crystal & space group & system & theory & remark & result & experiment \\
\hline
K2EuGeSe5 & P21/c & on the r2SCAN+rVV10 structure & r²SCAN+rVV10 with independent particles and HSE06's gap, where absorption reaches 1 per μm & - & calculated optical band gap 1.76 eV & band gap 1.84 eV (monoclinic) \\
InTe & Fm-3m & - & vdW-DF3-opt2 & the same as without the splitting, since it is a metal in vdW-DF3-opt2 & ω_max(Γ) with LO-TO splitting 86.3 cm-1 & - \\
zincblende InP & F-43m & - & GGA-PBEsol & - & effective isotropic shear modulus μ 32.2 GPa; effective isotropic Young modulus Y 83.3 GPa; aggregate Poisson's ratio 0.292; elastic stiffness c11 94.6 GPa; elastic stiffness c12 52.9 GPa; elastic stiffness c13 52.9 GPa & shear modulus 34.3 GPa (isotropic average of measured elastic constants), Young's modulus 89 GPa, Poisson's ratio 0.36, C11 102 GPa (zincblende), C12 57.3 GPa (zinc-blende, single crystal, 298 K, average of three measurements, ultrasound velocity) \\
α-SrTa2O6 & - & - & revPBE+D3 & - & volume 13.3 A^3/atom & volume 13.12 Å³/atom (diffraction) \\
tetragonal palladium selenide PdSe & P4_2/mbc & - & HSE06+D3 & - & calculated direct gap Eg^dir 1.06 eV & - \\
monoclinic Li2ZrO3 & C2/c & - & BEEF-vdW & - & length of lattice vector a 5.448 Å; b-axis lattice constant 9.093 Å; unit cell dimension c 5.453 Å; unit-cell angle β 112.48 deg & a = 5.427, b = 9.031, c = 5.423 Å (powder X-ray diffraction, on the paper's own axes) \\
Dy2S3 & Pnma & on the r2SCAN structure & G₀W₀@HSE06 & 4f levels left out & calculated energy band gap 2.07 eV & band gap 1.77 eV (orthorhombic) \\
cubic perovskite CsCaCl3 & Pm-3m & - & r²SCANh & - & volume 31.6 A^3/atom & - \\